At the GGA-PBEsol level, the scandium cobalt boride ScCo3B2 (space group P6/mmm, hexagonal) (+3% uniaxial strain along [11-20], other dimensions held) (remark: without LO-TO splitting) shows a top optical phonon of 657 cm-1. According to r²SCAN, LaOPZn (space group R-3m, rhombohedral) (-1.5% uniaxial strain along [11-20]) (remark: without LO-TO splitting) has a top optical phonon of 414 cm-1. According to PBEsol+SOC, the rubidium yttrium silver sulfide RbY2AgS4 (space group P-6m2, hexagonal) (remark: without LO-TO splitting) has a top optical phonon of 314 cm-1. As measured, NbS2 (3-layer polytype, R3m) has a highest zone-centre phonon of 450 cm⁻¹ (Raman spectroscopy). At the optB88-vdW level, the niobium sulfide NbS2 (space group R-3m, rhombohedral) (remark: without LO-TO splitting) shows a top optical phonon of 384 cm-1. At the PET-OMat-S (machine-learned potential) level, CdLiPTe4 (space group I-4, tetragonal) (remark: without LO-TO splitting) shows a top optical phonon of 340 cm-1. At the PBEsol+D3 level, Ba4BiBrTe2 (space group I4/mmm, tetragonal) (remark: without LO-TO splitting) shows a top optical phonon of 114 cm-1. At the GGA-PBEsol level, Rb5CuSbAs (space group R3m) (remark: without LO-TO splitting) shows a top optical phonon of 263 cm-1. According to r²SCAN, intermetallic Fe2Co3Sn (space group P-3m1, trigonal) (remark: without LO-TO splitting) has a top optical phonon of 284 cm-1. Experimentally, unstrained Cs2AgBiCl6 (Fm-3m) has a highest zone-centre phonon of 280 cm⁻¹ (single crystal, Raman spectroscopy at 532 nm). At the r²SCAN level, Cs2AgBiCl6 double perovskite (space group Fm-3m) (-2.4% biaxial strain in the (001) plane) (remark: without LO-TO splitting) shows a top optical phonon of 294 cm-1. At the HISS+SOC level, the strontium tungsten oxide SrW2O6 (space group C2/m, monoclinic) (-1% biaxial strain in the (001) plane) (remark: without LO-TO splitting) shows a top optical phonon of 827 cm-1. According to PET-OMAD-S (machine-learned potential), intermetallic SrCa2Ga4 (space group Immm, orthorhombic) (+3.6% biaxial strain in the (001) plane) (remark: without LO-TO splitting) has a top optical phonon of 195 cm-1. According to GGA-PBEsol, ScGe2NbO8 (space group I-4) (remark: without LO-TO splitting) has a top optical phonon of 776 cm-1. According to GGA-PBEsol, the strontium vanadium oxide SrV2O6 (space group C2/m, monoclinic) (remark: without LO-TO splitting) has a top optical phonon of 905 cm-1. At the GGA-PBEsol level, CdSnS3 (space group Pnma) (remark: without LO-TO splitting) shows a top optical phonon of 338 cm-1. When H2 (P63/mmc) at ambient pressure is measured, the highest zone-centre phonon is 4150 cm⁻¹ (coherent Raman spectroscopy of the Q1(0) vibron). According to rVV10, H (space group Pa-3, cubic) (at 2 GPa) (remark: without LO-TO splitting) has a top optical phonon of 4357 cm-1. At the GGA-PBEsol level, Al3BP3Sb (space group Amm2, orthorhombic) (remark: without LO-TO splitting) shows a top optical phonon of 605 cm-1. According to vdW-DF-C09, intermetallic CuAu2In (space group P4/mmm, tetragonal) (remark: without LO-TO splitting) has a top optical phonon of 178 cm-1. According to GGA-PBEsol, Ge3MoSiW (space group Cm, monoclinic) (+0.5% uniaxial strain along [100]) (remark: without LO-TO splitting) has a top optical phonon of 346 cm-1. Experimentally, unstrained CZr (Fm-3m) has a zone-centre TO phonon of 13 THz (zone-centre optical mode, TO and LO not distinguished). According to HSE, B1 CZr (-3% biaxial strain in the (110) plane) (remark: without LO-TO splitting) has a top optical phonon of 508 cm-1. According to GGA-PBEsol, intermetallic RuAl2 (space group Fddd, orthorhombic) (-2% biaxial strain in the (001) plane) (remark: without LO-TO splitting) has a top optical phonon of 478 cm-1. At the PET-OMAD-S (machine-learned potential) level, intermetallic Ag5Al (space group P4/mmm, tetragonal) (-0.75% uniaxial strain along [100]) (remark: without LO-TO splitting) shows a top optical phonon of 250 cm-1. At the r2SCAN+D3(BJ) level, BrIPb (space group R-3m, rhombohedral) (remark: without LO-TO splitting) shows a top optical phonon of 134 cm-1. According to GGA-PBEsol, the hafnium nickel antimonide HfNi6Sb (space group P4/mmm, tetragonal) (remark: without LO-TO splitting) has a top optical phonon of 250 cm-1. At the PET-OMat-S (machine-learned potential) level, cubic F6MnZr (remark: without LO-TO splitting) shows a top optical phonon of 619 cm-1.